At the r2SCAN level, YZr₂Zn intermetallic (space group P4mm) shows a mean atomic volume of 23 Å³/atom.

According to HSE03, rhodium nickel indium boride (Rh₂NiInB) (space group P4/mmm) has a mean atomic volume of 13 Å³/atom.

According to PET-MAD-S 1.6 (machine-learned potential), In2Ga2BAs5 (space group R3m) has a mean atomic volume of 23 Å³/atom.

According to r2SCAN, BaCrO₇P₂ (space group P1̄) has a mean atomic volume of 13 Å³/atom. Measurements on it find a volume of 13.11 Å³/atom (diffraction).

According to r2SCAN, Sc₃Pt₂Ag₃ intermetallic (space group P6̄2m) has a mean atomic volume of 19 Å³/atom.

According to rev-vdW-DF2, ordered Hf₀.₅Ti₀.₅TaPtS₆ (space group P1) (remark: doubtful: it relaxed to a cell whose proportions differ from the given one's by over 8%) has a mean atomic volume of 20 Å³/atom.

At the MACE-MPA-0 (machine-learned potential) level, Hg3Zn2Te5 (space group I-4m2) shows a mean atomic volume of 34 Å³/atom.

According to MACE-MPA-0 (machine-learned potential), La2AlInO2 (space group P4mm) has a mean atomic volume of 23 Å³/atom.